First-principles data

When cubic perovskite barium titanate (-0.5% axial strain in the [110] direction) is calculated with GLLB-SC (remark: doubtful), the harmonic mean of the directional hole effective masses is 1.389 mₑ.
We ran DFT-PBE on BaSnZr2O6 in Amm2 and found that its effective mass of electrons is 0.71 mₑ.
In experiments on FeS (P4/nmm), the volume is 17.03 Å³/atom (298 K, diffraction). We ran PET-OMat-S (machine-learned potential) on iron(II) sulfide in P4/nmm (remark: not the ground state) and found that its cell volume per atom is 14.7 Å^3/atom.
We ran DFT-PBE on MnFe2Co3 in Cmmm (remark: doubtful) and found that its density of states within about 0.2 eV of the Fermi energy is 0.355 states/eV per atom and its spin polarisation of the electronic states near the Fermi level is 16.63 %.
We ran DFT-PBE on ScMnP in I41md and found that its formation energy from the elements is -0.72 eV/atom.
When Ta3VO10 in Pm is calculated with AM05 (remark: doubtful), the effective mass of electrons is 2.92 mₑ.
Measurements on unstrained As2Se3 (C2/m) find a volume of 23.13 Å³/atom (diffraction). When arsenic triselenide in C2/m (+4.5% (100) biaxial strain) is calculated with PBE+D3(BJ), the cell volume per atom is 24.4 Å^3/atom.
When MgSiNSb in P3m1 is calculated with SevenNet-0+D3(BJ) (machine-learned potential) (remark: doubtful: it relaxed to a cell whose proportions differ from the given one's by over 8%), the lowest ω_opt(Γ) (< 0 if imaginary) is 95.55 cm⁻¹.